Computed values

Calculations on rock-salt NaBr with OFR2 (remark: without LO-TO splitting) yield a highest optical phonon frequency at Γ of 147 cm⁻¹. As measured, NaBr (Fm-3m) has a highest zone-centre phonon of 135 cm⁻¹ (film, far-infrared transmission).
With RPBE, we obtain for rutile RuO₂ (remark: without LO-TO splitting) a highest optical phonon frequency at Γ of 654 cm⁻¹. When RuO2 (P42/mnm) is measured, the highest zone-centre phonon is 716 cm⁻¹ (rutile, single crystal, B2g, highest of Raman-active modes only, Raman scattering).
Calculations on Ti₃GeC₂ MAX phase with optB88-vdW (remark: without LO-TO splitting) yield a highest optical phonon frequency at Γ of 659 cm⁻¹. In the lab, Ti3GeC2 (P63/mmc) shows a highest zone-centre phonon of 664 cm⁻¹ (highest Raman-active mode, A1g, Raman spectroscopy).
With HSEsol, we obtain for tetragonal NdVO₄ in I4₁/amd, No. 141 (remark: without LO-TO splitting) a highest optical phonon frequency at Γ of 938 cm⁻¹. Measurements on it find a highest zone-centre phonon of 871 cm⁻¹ (Raman).
Calculations on scheelite SrWO4 in I41/a with r2SCAN0 (remark: without LO-TO splitting) yield a highest optical phonon frequency at Γ of 975 cm⁻¹. Experimentally, SrWO4 (I41/a) has a highest zone-centre phonon of 921 cm⁻¹ (room-temperature Raman scattering).
Calculations on rhombohedral Sn₄As₃ in R3̄m, No. 166 with PBE0 (remark: without LO-TO splitting) yield a highest optical phonon frequency at Γ of 180 cm⁻¹. When Sn4As3 (R3m) is measured, the highest zone-centre phonon is 178 cm⁻¹ (single crystal, polarized Raman).
Calculations on rock-salt YbTe with SCAN (remark: without LO-TO splitting) yield a highest optical phonon frequency at Γ of 118 cm⁻¹. Experiment gives it a zone-centre TO phonon of 98 cm⁻¹ (IR).
With revPBE, we obtain for ZnMn2O4 in I41/amd (remark: without LO-TO splitting) a highest optical phonon frequency at Γ of 626 cm⁻¹. When it is measured, the highest zone-centre phonon is 679 cm⁻¹ (tetragonal spinel, ceramic, 300 K, micro-Raman scattering).
Calculations on rock-salt MnO in Fm-3m with DFT-HSE06 (remark: without LO-TO splitting) yield a highest optical phonon frequency at Γ of 247 cm⁻¹. In experiments on it, the highest zone-centre phonon is 292 cm⁻¹ (antiferromagnetic, rhombohedrally distorted rocksalt, single crystal, 5 K, far-infrared reflectivity).
With r2SCAN+D3, we obtain for AlN in F-43m (remark: without LO-TO splitting) a highest optical phonon frequency at Γ of 673 cm⁻¹. In experiments on AlN (F-43m), the highest zone-centre phonon is 646 cm⁻¹ (film, infrared spectroscopic ellipsometry).
Calculations on trippkeite CuAs₂O₄ with optB88-vdW (remark: without LO-TO splitting) yield a highest optical phonon frequency at Γ of 728 cm⁻¹. When it is measured, the highest zone-centre phonon is 806.4 cm⁻¹ (tetragonal trippkeite (schafarzikite type), 295 K, Raman spectroscopy).
Calculations on CdSiP2 in I-42d with DFT-PBE (remark: without LO-TO splitting) yield a highest optical phonon frequency at Γ of 459 cm⁻¹.
Calculations on β-MnS with r2SCAN+rVV10 (remark: without LO-TO splitting) yield a highest optical phonon frequency at Γ of 292 cm⁻¹. In the lab, MnS (rock salt, Fm-3m) shows a highest zone-centre phonon of 185 cm⁻¹ (infrared reflectance).
With revPBE, we obtain for cubic InAs in F4̄3m, No. 216 (remark: without LO-TO splitting) a highest optical phonon frequency at Γ of 194 cm⁻¹. In experiments on it, the highest zone-centre phonon is 217.4 cm⁻¹ (zincblende, 300 K, polarized micro-Raman).
With r2SCAN+rVV10, we obtain for alpha-Na₃SbS₄ (remark: without LO-TO splitting) a highest optical phonon frequency at Γ of 393 cm⁻¹.
With BLYP, we obtain for perovskite KCoF₃ in Pm3̄m, No. 221 (remark: without LO-TO splitting) a highest optical phonon frequency at Γ of 365 cm⁻¹. Experiment gives it a highest zone-centre phonon of 423 cm⁻¹ (at room temperature, by infrared reflectivity, on a single crystal).